Calculations on Cu2Ga2SeS3 (space group #5) with r2SCAN meta-GGA yield a compression modulus of 82 GPa.

Calculations on Cu2ZnSiSe4 (copper zinc silicon selenide) (space group #31) with r2SCAN+rVV10 yield a compression modulus of 74 GPa.

With r2SCAN meta-GGA, we obtain for Hf3InC2 (space group #194) a ρph(300 K) along the best-conducting direction (r2SCAN) of 12.66 uOhm cm, a r2SCAN electrical resistivity anisotropy ratio (max/min) of 5.36, a Ziman resistivity ρe-ph at T = 77 K of 2.58 uOhm cm, a phonon-limited temperature coefficient of resistivity α (r2SCAN, 300 K) of 0.397 % per K, an electron transport lifetime τtr at 300 K (Drude model, r2SCAN) of 20.3 fs and a plasma energy ħω_p (r2SCAN) of 3.73 eV.

With r2SCAN meta-GGA, we obtain for Ba2Ag3Hg2 (space group #63) a shear modulus G of 14 GPa and a Young modulus of 37 GPa.

Calculations on Mg4HgS5 (space group #160) with HSE06 hybrid DFT yield a calculated E_gap of 2.28 eV.

With r2SCAN meta-GGA, we obtain for Mn7GaN2 (space group #123) (remark: the magnetic order is undecided) a magnetic moment of 0.99 Bohr magnetons per atom. In the lab, Mn3.5Ga0.5N (alloy, perovskite, Pm-3m) shows a saturation moment per atom of 0.143 μB (0 K).

Calculations on CeMgAu (space group #189) with r2SCAN meta-GGA (remark: the magnetic order is undecided) yield a largest local moment of 1.07 μ_B, a μ_0M_s of 0.21 T, an abs(P(EF)) of 11 % and an E(lowest non-FM order) − E(FM) of 1 meV per magnetic atom.

Calculations on Mo2TeSe3 (space group #57) (temperature: 300) with r2SCAN+rVV10 yield a c-axis lattice thermal conductivity at 300 K from the Boltzmann transport equation with r2SCAN of 29.61 W/(m·K).

Calculations on Cu5Au4Al (space group P-1) with r2SCAN meta-GGA yield an average volume per atom of 14.2 Å³/atom.

Calculations on (CS2)(S12) (space group #166) with BSE on r2SCAN yield a C K-edge linear dichroism of 17.60 Mb and an E_CBM − E_peak for the first C K-edge XANES peak (BSE) of 3.7 eV.

With HSE06 hybrid DFT, we obtain for cadmium germanium phosphide chalcopyrite (temperature: 300) a lattice thermal conductivity along the c axis at 300 K (BTE, HSE06) of 15.56 W/(m·K). In experiments on it, the thermal conductivity is 11 W/(m K) (300 K).

Calculations on NaSbP2S6 (space group P21) with HSE06, with r2SCAN's spin-orbit correction yield a calculated absorber energy bandgap (Eg) in the photodiode of 2.86 eV.

With r2SCAN meta-GGA, we obtain for a Pd5Te2(20-1) slab (space group #12) a surface energy γ of 0.57 J m-2.

With r2SCAN meta-GGA, we obtain for NaSc2AsTe2 (space group P-3m1) (no spin) an average volume per atom of 25.7 Å³/atom.

With r2SCAN+DMFT at 600 K, we obtain for NiIrO4 (space group #65) a change in resistivity ρ on lowering the assumed scattering rate from Γ to Γ/10 of 62 %.

Calculations on Th2N2Te (space group #139) with Boltzmann equation in r2SCAN yield an off-diagonal share of the lattice thermal conductivity at 300 K from r2SCAN Boltzmann transport of 1.00 %, a κL,max/κL,min at 300 K (r2SCAN, BTE) of 5.07, a worst-direction phonon thermal conductivity kph at 300 K (Boltzmann transport, r2SCAN) of 2.85 W/(m·K), a mean fractional phonon linewidth ⟨Γ/ω⟩ at T = 300 K from r²SCAN of 0.9 % and an orientationally averaged κ_lat at 300 K from r2SCAN of 10.59 W/(m·K).